| compound | space group | system | functional | remark | result | measured |
|---|---|---|---|---|---|---|
| PbGe3 | P-4m2 | neutral Pb vacancy, 32-atom cell | PBE+rVV10L | - | density of states N(E) averaged over approximately EF ± 0.4 eV 0.314 states/eV per atom | - |
| trigonal InGaSb2 | P3m1 | (11-20) surface plane, film thickness 4.5 Å | DFT (r2SCAN) | doubtful: it includes the strain energy of another functional's geometry | specific surface energy 0.4 J/m² | - |
| rhombohedral InGaS3 | R3c | neutral gallium vacancy, 30-atom supercell, referenced to the pure elements | DFT (LDA) | doubtful: it includes the strain energy of another functional's geometry | E_f 4.7 eV | - |
| orthorhombic ZrTa2C3 | Immm | (010) surface plane, film thickness 9.1 Å | DFT (r2SCAN) | - | density of states N(E) averaged over approximately EF ± 0.2 eV 0.191 states/eV per atom | - |
| trigonal NbWAl10 | P312 | neutral niobium-on-aluminum antisite (site 1 of 5), 36-atom supercell, referenced to the pure elements | DFT (LDA) | doubtful: it includes the strain energy of another functional's geometry | E_f -0.8 eV | - |
| tetragonal HfZrC2 | P4/mmm | (110) surface plane, film thickness 4.7 Å | DFT-PBEsol | doubtful: it includes the strain energy of another functional's geometry | specific surface energy 2.0 J/m² | - |
| trigonal SnGe2SSe2 | P3m1 | (11-20) surface plane, film thickness 7.9 Å | WC | - | electron affinity χ 4.0 eV | - |
| orthorhombic Ta2WSi6 | C222 | (001) surface plane, film thickness 13.0 Å | DFT-PBEsol | - | density of states N(E) averaged over approximately EF ± 0.2 eV 0.597 states/eV per atom | - |
| AlN (aluminium nitride) | - | phosphorus-for-nitrogen substitution, 1 out of 18 | AM05 | - | calculated largest energy gap near the Fermi level 3.109 eV; calculated electronic gap between occupied and empty levels 3.109 eV | undoped AlN (P63mc): band gap 6.28 eV |
| orthorhombic MnFeB2 | Pmn2_1 | (100) surface plane, film thickness 4.4 Å | DFT-PBEsol | - | net magnetization 0.8 Bohr magnetons per atom | - |
| rhombohedral Li4NI | R-3m | - | PET-OMat-S (machine-learned potential) | - | elastic modulus C44 46.52 GPa | - |
| monoclinic W3MoSe4TeS3 | Pm | - | PET-OMat-S+D3(BJ) (machine-learned potential) | - | compression modulus 57 GPa | - |
| trigonal Co3NiAg4Cu8 | P3m1 | - | DFT-PBEsol | - | density of states N(E) averaged over approximately EF ± 0.4 eV 0.741 states/eV per atom; spin polarization around the Fermi energy -50.44 %; largest single-site spin moment (m_max) 1.664 μB; formation energy referenced to the P3m1 phases of CoAgCu2 and NiAgCu2 6.601 meV atom⁻¹ | - |
| rhombohedral Ge3Si3N8 | R-3m | - | PBE+D3 | - | calculated largest energy gap near the Fermi level 2.660 eV; calculated electronic gap between occupied and empty levels 2.660 eV | - |
| fcc cobalt metal | - | - | DFT-PBEsol | - | density of states N(E) averaged over approximately EF ± 0.2 eV 1.125 states/eV per atom; avg. Fermi velocity vF 3.856 10⁵ m/s; spin polarization around the Fermi energy -73.22 %; largest single-site spin moment (m_max) 1.707 μB | Co (cubic close-packed (fcc), nanocrystalline, Fm-3m): ordered moment 1.8 μB (film, 21.6 nm, for Co, 300 K, SQUID magnetometry) |
| monoclinic GeSiN2O | Cm | (010) surface plane, film thickness 4.5 Å | r²SCAN+rVV10 | - | valence band maximum below the vacuum level 6.5 eV | - |